First-principles data

compound & symmetry & case & theory & result & measured \\
\hline
CsLiGeF6 & P312 & - & PBEsol & calculated E$_{g}$^dir 6.247 eV & - \\
Mg3HgS3Te & Pmm2 & - & evGW0@r²SCAN & calculated E$_{g}$^dir 2.243 eV & - \\
MgCN2 & R-3m & +0.75% biaxial strain in the (0001) plane & GLLB-SC & calculated E$_{g}$^dir 7.211 eV & - \\
B$_{2}$PAs & #122 & -3% uniaxial strain along [110] & HISS & calculated E$_{g}$^dir 2.077 eV & - \\
CsLiCu2Br4 & I222 & +1% uniaxial strain along [100] & HSE06 & calculated E$_{g}$^dir 4.285 eV & - \\
B5N3PAs & Imm2 & +2.25% shear strain between [001] and [100] & HSE06 & calculated E$_{g}$^dir 1.198 eV; E$_{strained}$ − E$_{unstrained}$ 3.375 meV per atom; shearing stress 5.848 GPa & - \\
Mg2OS & Pmmn & - & ωB97X & calculated E$_{g}$^dir 9.446 eV & - \\
IrBiS & #29 & - & DD-r²SCANH & calculated E$_{g}$^dir 1.466 eV & - \\
Si$_{4}$C$_{3}$Ge & #121 & at 7.5 GPa & HSE06 & calculated E$_{g}$^dir 0.732 eV & - \\
tetragonal BaMoO$_{4}$ & - & -1.5% biaxial strain in the (001) plane & AM05 & calculated E$_{g}$^dir 4.152 eV & unstrained BaMoO4 (scheelite, I41/a): optical gap = 4.47 eV (powder, ball-milled 30 min at 850 rpm, crystallite size 27 nm, UV-Vis absorption) \\
Li$_{2}$LuO$_{6}$I & #148 & at 8 GPa & revTPSS & calculated E$_{g}$^dir 3.838 eV & - \\
CsRbSn$_{2}$O$_{3}$ & #166 & -0.8% biaxial strain in the (10-10) plane & HISS & calculated E$_{g}$^dir 1.948 eV; E$_{strained}$ − E$_{unstrained}$ 0.603 meV per atom; average in-plane stress (tensile positive) -0.495 GPa & - \\
MgZnO$_{2}$ & #156 & - & HSE06 & calculated E$_{g}$^dir 3.519 eV & MgZnO2 (alloy, P63mc): band gap = 4.5 eV (film) \\
BaMg2SbBi & P3m1 & - & r2SCAN & calculated E$_{g}$^dir 1.471 eV & - \\
GaAl$_{2}$PAs$_{2}$ & #156 & +1.2% biaxial strain in the (0001) plane & HSE06 & calculated E$_{g}$^dir 2.157 eV; E$_{strained}$ − E$_{unstrained}$ 3.475 meV per atom; average in-plane stress (tensile positive) 2.106 GPa & - \\
HgAlSeI & #156 & - & r2SCAN & calculated E$_{g}$^dir 1.426 eV & - \\